First-principles data

TaRh2 (C2/m) was studied in DFT-PBEsol, where its volume equals 14.8 Å³/atom. Within DFT-r2SCAN, the barium gold phosphide Ba3Au2P4 (C2/m) is found to have a volume of 25.1 Å³/atom. Within r2SCAN+rVV10, the silver tungsten bromide Ag2WBr6 (R-3) ((0001) biaxial strain, ε = +0.75%) is found to have a volume of 27.0 Å³/atom. Within PET-OMat-S (machine-learned potential), AlYGeO5 (Pbam) is found to have a volume of 10.9 Å³/atom. Within PET-OMat-S (machine-learned potential), AgSi2Sb2As (Cc) is found to have a volume of 26.9 Å³/atom. the tin scandium telluride SnSc6Te10 (R-3m) ((0001) biaxial strain, ε = +1.5%) was studied in HSE06+D3, where its volume equals 31.1 Å³/atom. Within DFT-HSE06, In5Zn (Pmma) is found to have a volume of 25.2 Å³/atom. Within MS0, AuCa2O2Cl (R-3m) is found to have a volume of 19.3 Å³/atom. Within r2SCAN+SOC, ordered Sc2SnTe0.25Se0.75 (R-3m) is found to have a volume of 23.7 Å³/atom. Within DFT-PBEsol, Ga2Al6P6BiSb (Cm) (under an applied pressure of 0.5 GPa) is found to have a volume of 22.4 Å³/atom. BaPdAuGa intermetallic (R3m) was studied in DFT (LDA), where its volume equals 23.1 Å³/atom. Within DFT-HSE06, MgNi6Ga intermetallic (P4/mmm) is found to have a volume of 11.6 Å³/atom. hexagonal WC (P-6m2) ((11-20) biaxial strain, ε = +0.75%) was studied in HSEsol, where its volume equals 10.3 Å³/atom. Experimentally, unstrained WC (P-6m2) has a volume of 10.38 Å³/atom (300 K, diffraction). Within DFT-PBEsol, RuTi2NbN4 (R3m) is found to have a volume of 9.8 Å³/atom. Within PET-OMat-S (machine-learned potential), NbPd2 intermetallic (Immm) is found to have a volume of 16.0 Å³/atom. Y2ZnGeN4 (I-42m) was studied in vdW-DF, where its volume equals 15.8 Å³/atom. HgSrGeSe4 (Ama2) (under an applied pressure of 3 GPa) was studied in r2SCAN+D3(BJ), where its volume equals 25.9 Å³/atom. As measured, HgSrGeSe4 (Ama2) at ambient pressure has a volume of 27.61 Å³/atom (293 K, diffraction). FeNi5Al2 intermetallic (I4/mmm) was studied in EAM (force field), where its volume equals 12.3 Å³/atom. the silver bismuth sulfide AgBiS (P1) (under an applied pressure of 4 GPa) was studied in DFT-PBEsol, where its volume equals 23.0 Å³/atom. AgGaS2 (P3m1) (+1.5% uniaxial strain along [11-20]) was studied in DFT (LDA), where its volume equals 17.9 Å³/atom. Experiment gives unstrained AgGaS2 (I-42d) a volume of 21.30 Å³/atom (diffraction). Within MACE-MPA-0 (machine-learned potential), ilmenite NiTiO3 (R-3) (+2% uniaxial strain along [0001]) is found to have a volume of 10.6 Å³/atom. As measured, unstrained NiTiO3 (R-3) has a volume of 10.11 Å³/atom (diffraction). Yb4SiSe3 (Pmmm) was studied in PET-OMat-S (machine-learned potential), where its volume equals 22.9 Å³/atom. the lanthanum lutetium scandium oxide La3LuSc2O9 (P3m1) ((0001) biaxial strain, ε = -3%) was studied in DFT-HSE06, where its volume equals 13.6 Å³/atom. Within r2SCAN+D3(BJ), Rn (P63/mmc) (remark: doubtful: two programs disagree under rVV10) is found to have a volume of 66.2 Å³/atom. Within OFR2, the bismuth nickel oxide BiNiO3 (R-3c) is found to have a volume of 10.9 Å³/atom. Within HSE12s, Ba2TaO4 (I4/mmm) (-1.6% uniaxial strain along [001]) is found to have a volume of 15.6 Å³/atom. Within PET-MAD-S 1.6 (machine-learned potential), MgZnIn2 (R-3m) is found to have a volume of 21.6 Å³/atom. Within DFT-PBEsol, ordered Sn0.5Si3.5Ge3C (R3m) ((0001) biaxial strain, ε = -0.8%) is found to have a volume of 18.8 Å³/atom. the cobalt nickel silicide Co4NiSi5 (P4/m) was studied in SevenNet-l3i5 (machine-learned potential), where its volume equals 11.0 Å³/atom. Within DFT-HSE06, Ba4PBiO (I4mm) is found to have a volume of 34.9 Å³/atom. the lithium scandium oxide LiScO2 (R-3m) was studied in DFT-r2SCAN, where its volume equals 12.5 Å³/atom. the tantalum zinc bromide Ta2ZnBr6 (C2/m) was studied in rev-vdW-DF2, where its volume equals 24.3 Å³/atom.